Simulation summary

formula & symmetry & system & method & remark & result & observed \\
\hline
tetragonal AlTi5I2 & I4/mmm & -3% strain along the [001] axis, no transverse cell relaxation & PBE+D3(BJ) & doubtful: the average over energy may be far from the value at the Fermi level itself, and can even change the other way & electronic density of states near the Fermi level (within about 0.2 eV) 1.009 states/eV per atom & - \\
LaFe4P12 & Im-3 & +0.75% biaxial strain in the (001) plane & DFT (LDA) & - & theoretical VBM–CBM gap 0.0 eV & unstrained LaFe4P12 (LaFe4P12 type, Im-3): band gap = 0 eV (a metal, no gap) \\
ordered Hf0.5Zr0.5NBr & - & 2D sheet & DFT-HSE06 & doubtful & ionization energy 6.9 eV & - \\
Ni2CdBr6 & - & 2D sheet, in-plane uniaxial ε = +2%, ⊥ shortest lattice translation & DFT-PBEsol & - & net magnetization 0.4 μB/atom & - \\
marcasite iron(II) disulfide & Pnnm & -1.6% [001] uniaxial strain & GW (G₀W₀@PBE) & doubtful: the k-points may have missed a band edge, or a crossing of bands & theoretical direct gap E_g,dir 1.339 eV & - \\
tetragonal SrLaAlO4 (SLAO) & I4mm & - & HSE06@PBE & - & theoretical VBM–CBM gap 5.0 eV & - \\
trigonal ordered Ge0.5Si0.5C & P-3m1 & - & DFT-r2SCAN & doubtful: it includes the strain energy of another functional's geometry & formation energy 0.5 eV per atom & - \\
monoclinic Bi2CSe & Cm & - & DFT-r2SCAN & - & electronic density of states near the Fermi level (within about 0.2 eV) 0.093 states/eV per atom & - \\
trigonal InLaTe3 & P3m1 & - & PBE+D3(BJ) & without LO-TO splitting & highest phonon wavenumber at q = 0 (without LO–TO splitting) 181 cm⁻¹ & - \\
ZnCl2 (zinc chloride) & - & 2D sheet & DFT-PBE & - & mean nearest-neighbour (NN) spacing 2.489 angstrom; vertical distance between the top and bottom atoms 2.741 angstrom; cell length a 3.600 angstrom; mean distance between the zinc site and the 6 closest atoms 2.489 angstrom & - \\
SnBrI & - & 2D sheet, lattice parameters set to PbBrI values & DFT-PBEsol & doubtful & conduction band minimum below the vacuum level 4.3 eV & - \\
cubic Ge7C & P-43m & - & DFT-PBEsol & without LO-TO splitting & highest phonon wavenumber at q = 0 (without LO–TO splitting) 504 cm⁻¹ & - \\
rhombohedral V2O3 (vanadium(III) oxide) & R-3m & - & DFT-PBEsol & - & bulk modulus B 83 GPa & V2O3 (R-3c): bulk modulus = 175 GPa (powder, X-ray diffraction under hydrostatic compression) \\
Cs2Ni2As2O7 & Imm2 & - & PBE+U & - & cell length a 5.659 angstrom; unit cell dimension b 10.05 angstrom; lattice parameter c 9.279 angstrom & - \\
hexagonal Cu2Na & P6/mmm & - & PBE+D3(BJ) & doubtful & average electron speed at the Fermi level 9.798 10⁵ m/s & - \\
tetragonal zirconium dihydride & - & - & DFT (LDA) & - & atomic volume 9 Å3/atom & volume = 9.13 Å³/atom (diffraction) \\
orthorhombic ordered Mg0.75Zn0.25Te0.875Se0.125 & Imm2 & -2.25% biaxial strain parallel to (001) & DFT-PBEsol & - & theoretical direct gap E_g,dir 0.468 eV & - \\
orthorhombic K4Sb2O5 & Amm2 & -3.6% strain along the [001] axis, no transverse cell relaxation & DFT-PBE & - & theoretical VBM–CBM gap 0.0 eV & - \\
monoclinic WHfO5 & Pm & - & DFT-r2SCAN & - & theoretical VBM–CBM gap 0.8 eV & - \\
monoclinic ordered Mg0.25Zn0.75O & Cm & +4.5% biaxial strain parallel to (001) & GW (G₀W₀@PBEsol) & - & theoretical VBM–CBM gap 2.3 eV & Mg0.25Zn0.75O (alloy, wurtzite, P63mc): band gap = 3.8 eV (film, 300 K, optical absorption) \\
orthorhombic HYO2 & Pmn21 & - & DFT-PBEsol & without LO-TO splitting & highest phonon wavenumber at q = 0 (without LO–TO splitting) 2683 cm⁻¹ & - \\
MoReO6 & - & 2D sheet & DFT-r2SCAN & - & theoretical VBM–CBM gap 0.0 eV & - \\
orthorhombic Al4Ni2W3 & C222 & at 2.5 GPa & DFT-PBEsol & - & electronic density of states near the Fermi level (within about 0.2 eV) 0.726 states/eV per atom & - \\
tetragonal AlAg2Ir2As & P4mm & - & PET-MAD-S 1.6 (machine-learned potential) & - & atomic volume 17 Å3/atom & - \\